MgBe4SSe4 [R3m] was studied in TPSS, where its volume equals 18 Å³ per atom.

Within PET-OMat-S (machine-learned potential), CeNi [Cmcm, orthorhombic] (-0.5% axial strain in the [010] direction) is found to have a volume of 20 Å³ per atom.

CaMgPd2Si2 [P-3m1] (-0.5% uniaxial strain along [11-20]) was studied in PET-OMAD-S (machine-learned potential), where its volume equals 18 Å³ per atom.

AgHg$_{2}$GaS$_{4}$ [I$\bar{4}$2m, tetragonal] was studied in GGA-PBEsol, where its volume equals 23 Å³ per atom.

Within r2SCAN meta-GGA, BaTa$_{2}$Se$_{2}$S$_{4}$ [Cm, monoclinic] (pressure: 0.5 GPa) is found to have a volume of 28 Å³ per atom.

Within SevenNet-0 (machine-learned potential), Mo2Co [I4/mcm] is found to have a volume of 14 Å³ per atom.

Within GGA-PBEsol, Ba2FePbC6 [P4/mmm] is found to have a volume of 16 Å³ per atom.

ordered Nb$_{0.5}$Ta$_{0.5}$S$_{1.75}$Te$_{0.25}$ [Pm, monoclinic] was studied in r²SCAN+D3(BJ), where its volume equals 21 Å³ per atom.

Within r2SCAN meta-GGA, Ca$_{2}$AuGe$_{2}$ [C2/m, monoclinic] is found to have a volume of 23 Å³ per atom.

Li$_{2}$NbF$_{6}$ [P$\bar{3}$1m, trigonal] was studied in HSE06 hybrid DFT, where its volume equals 11 Å³ per atom. Experimentally, it has a volume of 10.95 Å³/atom (diffraction).

Within r2SCAN meta-GGA, LiScPb$_{2}$O$_{6}$ [P$\bar{3}$1m, trigonal] is found to have a volume of 13 Å³ per atom.

Within GGA-PBEsol, TiTaPt$_{2}$AlCu$_{3}$ [Pmm2, orthorhombic] (-3% biaxial strain parallel to (001)) is found to have a volume of 14 Å³ per atom.

Within HSE06 hybrid DFT, ordered Mg$_{0.5}$Zn$_{0.5}$Se [R3m, rhombohedral] is found to have a volume of 25 Å³ per atom.

ordered Mg$_{0.5}$Hg$_{0.5}$S$_{0.75}$Te$_{0.25}$ [R3m, rhombohedral] was studied in PET-OMat-S (machine-learned potential), where its volume equals 28 Å³ per atom.

Within r2SCAN meta-GGA, Fe$_{4}$Pt$_{3}$Mn [Pmmm, orthorhombic] is found to have a volume of 14 Å³ per atom.

Ta$_{7}$Ni [Im$\bar{3}$m, cubic] was studied in BEEF-vdW, where its volume equals 17 Å³ per atom.

BeZnSe$_{2}$ [Cm, monoclinic] was studied in GGA-PBEsol, where its volume equals 20 Å³ per atom.

Within MACE-MPA-0 (machine-learned potential), Co$_{7}$Ag [Fmm2, orthorhombic] (+3% biaxial strain parallel to (001)) is found to have a volume of 12 Å³ per atom.

Within SevenNet-0 (machine-learned potential), Sc$_{4}$N [Cmce, orthorhombic] (remark: doubtful: it relaxed to a cell whose proportions differ from the given one's by over 8%) is found to have a volume of 19 Å³ per atom.

elpasolite Cs$_{2}$NaSmCl$_{6}$ (pressure: 4 GPa) was studied in MACE-MPA-0 (machine-learned potential), where its volume equals 29 Å³ per atom.

Ag$_{7}$Cd [Fm$\bar{3}$m, cubic] was studied in HSE06 hybrid DFT, where its volume equals 18 Å³ per atom.

Li2PdIn [F-43m] was studied in PET-OMat-S (machine-learned potential), where its volume equals 16 Å³ per atom.

CH5NO2 [Pc] (at 2 GPa) was studied in rVV10, where its volume equals 8 Å³ per atom.

Within HSE06 hybrid DFT, ordered MgGa$_{0.5}$Al$_{1.5}$O$_{4}$ [R3m, rhombohedral] (-2.4% biaxial strain parallel to (10$\bar{1}$0)) is found to have a volume of 9 Å³ per atom.